Computed values

r²SCAN gives TiCrB3 [Cmcm] a magnetic moment per atom of 0.00 μB/atom.
r²SCAN gives ScZrTa3WC4 [R3m] a bulk modulus K of 248 GPa.
r²SCAN gives SrTaSO7 [P-1] a formation energy of -2.49 eV/atom.
r²SCAN predicts that SnGe [P6_3mc] has a V/N of 28.7 Å³ per atom.
r²SCAN predicts that rhombohedral LaNiO3 has an O2 release energy of 3.31 eV per molecule and a weight fraction released as O2 in the first step of 1.6 %.
r²SCAN predicts that YCoSn [Pnma] has a magnetic moment per atom of 0.00 μB/atom.
HSE06 predicts that Fr6Te2S [I4/mmm] has a calculated band gap Eg of 2.13 eV.
r2SCAN+rVV10 gives SiAs2S5 [P-42_1m] a magnetic moment per atom of 0.00 μB/atom.
r²SCAN gives Ni2SnO4 [Fd-3m] a calculated density of 6.43 g/cc, a ΔE vs. competing phases of 71 meV atom⁻¹ and a cohesive energy Ec of 4.82 eV/atom.
r²SCAN gives Na3TbHfO5 [P2_1/c] a formation energy of -2.92 eV/atom.
r2SCAN+rVV10 gives Ga2TeF4 [Cmcm] a calculated density of 4.35 g/cc, a ΔE vs. competing phases of 143 meV atom⁻¹ and a cohesive energy Ec of 3.92 eV/atom.
HSE06 gives LiMgZnCoMn2O8 [P4_3] a calculated minimum vertical gap between the valence and conduction bands of 3.39 eV and a calculated density of 4.82 g/cc.
r²SCAN predicts that In4C3 [I-43d] has a formation energy of 0.94 eV/atom.
r²SCAN gives Lu2Zn2O5 [Pca2_1] a V/N of 12.6 Å³ per atom.
r2SCAN+U gives Mg2FeRuO6 [R3] a V/N of 10.2 Å³ per atom.
r²SCAN gives the (021) surface of SrCaAlAsO6 [Cm] a γ_surf of 1.22 J/m².
r²SCAN predicts that Sr3ZrSe5 [C2/m] has a formation energy of -2.05 eV/atom.
r2SCAN+rVV10 gives Y2MoO7 [P-1] a formation energy of -2.89 eV/atom.
r²SCAN predicts that FeGaGe2 [I4/mmm] (nonmagnetic calculation) has a formation energy of 0.13 eV/atom.
r2SCAN+rVV10 gives Rb2HfTeO6 [Fm-3m] a calculated density of 7.21 g/cc, a ΔE vs. competing phases of -14 meV atom⁻¹ and a cohesive energy Ec of 5.07 eV/atom.
r2SCAN+rVV10 gives Si3As5 [C2/m] (nonmagnetic calculation) a calculated band gap Eg of 1.07 eV.
r2SCAN+U predicts that Ba2MnF7 [C2/c] has a V/N of 15.8 Å³ per atom.
r2SCAN+rVV10 predicts that LiZn2FeTe4 [I-42m] has a shear elastic modulus of 15 GPa and an E-modulus of 41 GPa.
AFQMC on cohesion (with the RPA's size correction) predicts that GeSiON2 [Cm] has an auxiliary-field QMC cohesive energy E_coh of 5.50 eV/atom and a relative correlation contribution to the cohesive energy of 39 %.
r2SCAN+rVV10 predicts that Rb2Cr2Se2S [C2/m] has a V/N of 26.4 Å³ per atom.
r2SCAN+rVV10 gives RhGa3P2 [P3m1] a calculated density of 5.54 g/cc, a ΔE vs. competing phases of 327 meV atom⁻¹, a cohesive energy Ec of 3.93 eV/atom and an electronic density of states at the Fermi level N(EF) of 0.36 per eV per atom.
r2SCAN+U predicts that ScAlO3 [P6_3cm] has a V/N of 10.2 Å³ per atom. Experimentally, ScAlO3 (Pnma) has a volume of 9.30 Å³/atom (293 K, diffraction).
r2SCAN+rVV10 predicts that Rb3S2F [P6_3/m] has a magnetic moment per atom of 0.00 μB/atom.
r²SCAN gives MgSc2GaZrN5 [P3m1] a bulk modulus K of 189 GPa.
r²SCAN gives LiSc2O3 [Cmcm] a shear elastic modulus of 115 GPa and an E-modulus of 281 GPa.
r²SCAN gives Mg2HfCrC2N2 [P63/mmc] a magnetic moment per atom of 0.00 μB/atom.
r²SCAN gives TmMn2Si2C [P4/mmm] (remark: 4f moments left out) a maximum local magnetic moment of 2.14 Bohr magnetons, a magnetic polarization J of 0.00 T, an unsigned degree of spin polarisation at EF of 0.00 % and a lowest energy among non-FM spin configurations, referenced to FM of -89 meV per magnetic atom.